DFT results

monoclinic Pb₅SSe₂Te₂ (space group Cm, no. 8), substitutional Sb impurity at the Te site (site 1 of 2), 1 in 6 by DFT (PBE) -> calculated widest gap near the Fermi level 0.338 eV, calculated gap between filled and empty levels 0.000 eV
trigonal WMoSe₂S₂ (space group P3m1, no. 156) by r2SCAN meta-GGA -> calculated widest gap near the Fermi level 0.586 eV, calculated gap between filled and empty levels 0.586 eV [lab value: WMoSe2S2 (alloy, P63/mmc): optical gap 1.74 eV (nanostructure, UV-Vis absorbance)]